{"compound": "NiCr₅", "space_group": "Cmmm", "method": "PBEsol+DMFT", "largest lasting moment of a d shell in the paramagnet [μB]": 0.571, "largest instantaneous moment of a d shell [μB]": 2.084, "mass enhancement of the quasiparticles": 1.419}
{"compound": "CoFe8Pt3", "space_group": "P2/m", "method": "PET-OMat-S (machine-learned potential)", "lowest optical phonon at the zone centre (negative if imaginary) [cm⁻¹]": 33.08}
{"compound": "Al₃ZnAsSe₄", "space_group": "P1", "method": "HSE06 hybrid DFT", "formation energy [eV/atom]": -0.91}
{"compound": "TaP", "space_group": "P6₃mc", "measured": "TaP (I41md): band gap = 0 eV (metallic, no gap)", "method": "r2SCAN meta-GGA", "calculated band gap [eV]": 0.00}
{"compound": "Mo₂Zr₂WC₅", "space_group": "R3m", "method": "GAM", "density of states within about 0.2 eV of the Fermi level [states/eV per atom]": 0.529}
{"compound": "GaSbO4", "space_group": "Pnc2", "method": "DD-r2SCANH", "calculated band gap [eV]": 4.00}
{"compound": "AlCu₂Ag", "space_group": "Pm", "system": "uniaxial strain ∥ [010]: -1.2%", "method": "DFT (PBEsol)", "remark": "doubtful", "energy relative to the unstrained cell [meV/atom]": 0.511}
{"compound": "In₄Rh₂IrBa", "space_group": "R-3m", "method": "HSE06 hybrid DFT", "volume [Å³/atom]": 22.6}